Simulation summary

## Cd$_{2}$HgSeTe$_{2}$ (P3m1, #156)
PET-MAD-S 1.6 (machine-learned potential) results
volume: 33.2 Å^3/atom

## CuSe, (110) film, about 8 Å thick
PBEsol results
electronic DOS in a window of about ±0.2 eV centered on the Fermi energy: 0.864 states/eV per atom

## Sb$_{2}$Ga$_{2}$Se$_{4}$TeS (Pm, #6)
LDA results
remark: doubtful: it includes the strain energy of another functional's geometry
ΔH$_{f}$: -0.30 eV per atom

## ordered PtAl$_{0.25}$Ga$_{1.75}$ (P$\bar{4}$3m, #215)
MACE-MPA-0 (machine-learned potential) results
VRH shear modulus G: 18.02 GPa
E$_{Hill}$: 50.77 GPa
Γ-point frequency of the computational cell's topmost phonon branch: 239.9 cm^-1
enthalpy of mixing ΔH$_{mix}$ from the Fm$\bar{3}$m end members PtGa$_{2}$ and PtAl$_{2}$: 1.069 meV/atom
Poisson's ratio (Hill): 0.409
longitudinal wave velocity of the polycrystalline aggregate: 3.422 km/s

## NaYS$_{2}$ (sodium yttrium sulfide) (R$\bar{3}$m, #166)
LDA results
calculated largest E$_{g}$ near the Fermi energy: 2.106 eV
calculated E$_{LUMO}$ − E$_{HOMO}$: 2.106 eV
experiment: NaYS2 (R-3m): optical gap 4.01 eV (at room temperature, from photoluminescence excitation spectra, on an Eu-doped single crystal)

## TiTaAlC (P-3m1), (11-20) surface, 7.7 Å film
PBE results
E$_{vac}$ − E$_{F}$: 3.54 eV

## Tl$_{5}$InI$_{6}$, two-dimensional crystal
LDA results
ΔH$_{f}$: -0.74 eV per atom

## BiSb (bismuth antimonide) (R3m, #160), (11$\bar{2}$0) surface plane, 6.7 Å thick film
PBE results
E$_{vac}$ − E$_{CBM}$: 4.26 eV

## Pb$_{2}$ZrHfO$_{6}$ (I4/m, #87)
SevenNet-0 (machine-learned potential) results
ΔH$_{f}$: -2.53 eV per atom

## (10$\bar{1}$0)-oriented TiNbAlC surface (P$\bar{3}$m1, #164), 5.3 Å thick film
PET-OMat-S (machine-learned potential) results
surface energy σ: 2.42 J m⁻²

## (001)-oriented FeSi-type RuGe surface, 7.3 Å thick film
PBE results
E$_{vac}$ − E$_{F}$: 4.61 eV

## Ba2Ti6O13 (C2/m)
LDA results
remark: doubtful
electronic DOS in a window of about ±0.4 eV centered on the Fermi energy: 0.275 states/eV per atom

## (11$\bar{2}$0)-oriented δ-tungsten mononitride surface, 8.5 Å thick film
PBE results
remark: doubtful: it includes the strain energy of another functional's geometry
surface energy σ: 1.66 J m⁻²

## Al$_{2}$InGa$_{5}$As$_{8}$ (Cm, #8)
r2SCAN results
volume: 23.4 Å^3/atom

## CdCl$_{2}$ (cadmium dichloride), $\mathrm{Sb_{Cd}}$ in a sheet, 8.33% Sb-doped
PBEsol results
E$_{vac}$ − E$_{CBM}$: 3.91 eV

## moganite (SiO2) (C2/c)
PBEsol results
lattice parameter a: 13.90 Å
unit cell dimension b: 4.929 Å
lattice parameter c: 8.795 Å
mass density: 2.552 g/cc
average nearest-neighbor distance: 1.620 Å
conventional unit cell angle β: 128.9 degrees
experiment: SiO2 (hexagonal): density 2650 kg/m³ (298 K)

## ordered In$_{0.5}$Al$_{0.5}$Se, two-dimensional crystal
PBE results
remark: doubtful
ionization potential: 6.13 eV

## (001)-oriented cubic tin(IV) oxide surface (Pa$\bar{3}$, #205), 7.7 Å thick film
PBE results
E$_{vac}$ − E$_{CBM}$: 6.70 eV
experiment: SnO2 (P42/mnm): electron affinity 4.5 eV

## (11$\bar{2}$0)-oriented CdSiCS surface (P3m1, #156), 10.0 Å thick film
AM05 results
ionization potential: 4.54 eV

## ZrO2 (Pnma), neutral O vacancy (2-fold site), 24-atom cell
PBEsol results
average outward breathing displacement of the defect's nearest neighbours: -0.086 Å
greatest distance moved by any host atom: 0.184 Å

## (100)-oriented ordered AlP$_{0.5}$As$_{0.5}$ surface (P$\bar{4}$m2, #115), 9.9 Å thick film
HSE06 results
calculated energy gap: 1.51 eV

## Sc$_{3}$AlGa$_{4}$O$_{12}$ (R3, #146)
PBEsol results
ΔH$_{f}$: -2.69 eV per atom

## WMo$_{3}$S$_{6}$Se$_{2}$ (Cm, #8), neutral $\mathrm{V_{S}}$ (site 2 of 6), 24-atom cell, μ$_{i}$ = μ$_{i}$(pure element)
SevenNet-0 (machine-learned potential) results
remark: doubtful: it includes the strain energy of another functional's geometry
energy of formation: 2.80 eV

## wakefieldite (yttrium vanadate), (110) surface plane, 5.0 Å thick film
HSE06 results
E$_{vac}$ − E$_{CBM}$: 3.93 eV